rock-salt BeO by r2SCAN (remark: doubtful: it includes the strain energy of another functional's geometry) => formation energy from the elements -2.44 eV atom⁻¹; vs measured: BeO (P63mc): formation enthalpy -610 kJ/mol (298 K)
Zn<sub>3</sub>Be<sub>2</sub>Se<sub>2</sub>Te<sub>3</sub> (R3m, #160) by PBE => density 5.124 g cm⁻³, average nearest-neighbor distance ⟨d<sub>NN</sub>⟩ 2.430 Å, lattice parameter a 4.105 Å, c 50.29 Å, avg. NN distance at the Be site (4 neighbors) 2.415 Å
Cd2SO (P4/mmm), +1% biaxial strain in the (110) plane by PBEsol => calculated bandgap 0.00 eV
zinc-blende GaSb (F-43m) by PBEsol => Vickers hardness predicted by an empirical model 4.666 GPa, aggregate compressional wave velocity V<sub>P</sub> 4.088 km/s, transverse acoustic velocity v<sub>T</sub> in polycrystalline form 2.356 km/s, Debye temperature from elastic constants 254.8 K; vs measured: Vickers hardness 3.9 GPa, longitudinal speed of sound 4.26 km/s (298 K), transverse speed of sound 2.52 km/s, Debye temperature 269 K (from the low-temperature elastic constants, on a single crystal)
Ca4Fe7Ni2O17 (P1) by PBE+U => lattice parameter a 6.027 Å, length of lattice vector b 6.029 Å, c 11.50 Å
TaLiO<sub>3</sub> (Cmcm, #63) by r2SCAN (remark: doubtful: it includes the strain energy of another functional's geometry) => total energy with respect to the Pnma structure 89.31 meV per atom
SiGe (Cm) by HSEsol => calculated bandgap 1.02 eV; vs measured: Si0.5Ge0.5 (alloy, amorphous): optical gap 1.45 eV (film, hydrogenated a-Si,Ge:H, about 50 at.% Ge, glow discharge, Tauc plot)
SnPbSc<sub>2</sub>O<sub>6</sub> (R-3, #148) by PBEsol => density 6.032 g cm⁻³, average nearest-neighbor distance ⟨d<sub>NN</sub>⟩ 2.091 Å, lattice parameter a 5.675 Å, c 15.16 Å, avg. NN distance at the Sc site (6 neighbors) 2.151 Å
Ti<sub>2</sub>CO (P-6m2, #187) by SevenNet-0 (machine-learned potential) => elastic tensor component C<sub>44</sub> 88.01 GPa, Poisson's ratio ν<sub>H</sub> in the Hill approximation 0.286, aggregate compressional wave velocity V<sub>P</sub> 8.490 km/s, transverse acoustic velocity v<sub>T</sub> in polycrystalline form 4.651 km/s, Debye temperature from elastic constants 715.0 K
Ge<sub>4</sub>ScBi<sub>3</sub>Te<sub>10</sub> (Pm, #6), (001)-plane biaxial strain: +1.5% by r2SCAN => lattice parameter a 9.829 Å, length of lattice vector b 6.117 Å, c 10.01 Å, density 6.181 g cm⁻³, average nearest-neighbor distance ⟨d<sub>NN</sub>⟩ 2.846 Å, smallest first-neighbour distance of bismuth 2.920 Å
Sn<sub>2</sub>Pd<sub>2</sub>CuAg<sub>3</sub> (Amm2, #38) by PBEsol => volume per atom 16.6 Å³/atom
CrMn2AlN (P4/mmm) by PET-OMat-S (machine-learned potential) (remark: without LO-TO splitting) => top zone-centre optical mode 665 1/cm